{"compound": "Cr₆CdGe", "space_group": "Pm3̄", "system": "-1.6% equibiaxial strain in (001)", "method": "MACE-MPA-0 (machine-learned potential)", "volume [Å³/atom]": 12.7}
{"compound": "Nb3CN2", "space_group": "C2/m", "system": "+1.2% uniaxial strain along [001]", "method": "DFT-PBE", "volume [Å³/atom]": 11.0}
{"compound": "B4 magnesium monoxide", "method": "SCAN", "volume [Å³/atom]": 11.6, "experiment": "MgO (Fm-3m): volume 9.44 Å³/atom (diffraction)"}
{"compound": "stishovite (SiO2)", "space_group": "P42/mnm", "method": "DFT-r2SCAN", "volume [Å³/atom]": 7.8, "experiment": "volume 7.77 Å³/atom (diffraction)"}
{"compound": "Sm₂Co₃Ge", "space_group": "P6₃/mmc", "method": "DFT-PBE", "volume [Å³/atom]": 16.3}
{"compound": "MgReSbBi", "space_group": "I4/mmm", "system": "under 2 GPa pressure", "method": "DFT-PBEsol", "volume [Å³/atom]": 21.6}
{"compound": "TiTa₂Al₉", "space_group": "Fmmm", "system": "+1.5% equibiaxial strain in (001)", "method": "EAM (force field)", "volume [Å³/atom]": 17.6}
{"compound": "TaWN₂", "space_group": "Imm2", "method": "MACE-MPA-0 (machine-learned potential)", "volume [Å³/atom]": 10.4}
{"compound": "Ga2PAs", "space_group": "Pm", "system": "-1.2% biaxial strain in the (010) plane", "method": "SevenNet-l3i5 (machine-learned potential)", "volume [Å³/atom]": 21.8}
{"compound": "W4Se7Te", "space_group": "P3m1", "method": "GFN1-xTB (tight binding)", "volume [Å³/atom]": 18.9}
{"compound": "Ta₂NbC₃", "space_group": "I4/mmm", "method": "PET-OMAD-S (machine-learned potential)", "volume [Å³/atom]": 11.0}
{"compound": "Sr₃TiMoO₇", "space_group": "I4mm", "system": "+1.6% uniaxial deformation along [100]", "method": "DFT-PBEsol", "volume [Å³/atom]": 13.1}